DFT results

Formula  Symmetry  Case  Functional  Cell volume per atom [Å3/atom]  observed
ordered Mg0.4Zn0.6O  Imm2, No. 44  -1.5% biaxial strain in the (001) plane  GGA-PBEsol  11.8  -
Co8Au2Zn3  I-43m  -  GGA-PBE  12.8  -
ordered ScIn0.5Ga0.5O3  P-6m2, No. 187  -  DFT-LDA  11.7  -
chalcopyrite ZnGeP2  I-42d  -  SevenNet-l3i5 (machine-learned potential)  20.5  volume = 20.05 Å³/atom (diffraction)
KLaHf2O6  Pmm2, No. 25  -  MACE-MPA-0+D3(BJ) (machine-learned potential)  13.9  -
MnFePdNi5  Amm2, No. 38  +1.5% biaxial strain in the (001) plane  PET-OMat-S (machine-learned potential)  12.0  -
Pt2TiCu9  P4/mmm, No. 123  -  MACE-MPA-0 (machine-learned potential)  13.0  -
KLaC2O6  Cm, No. 8  +3% biaxial strain in the (001) plane  AM05  14.1  -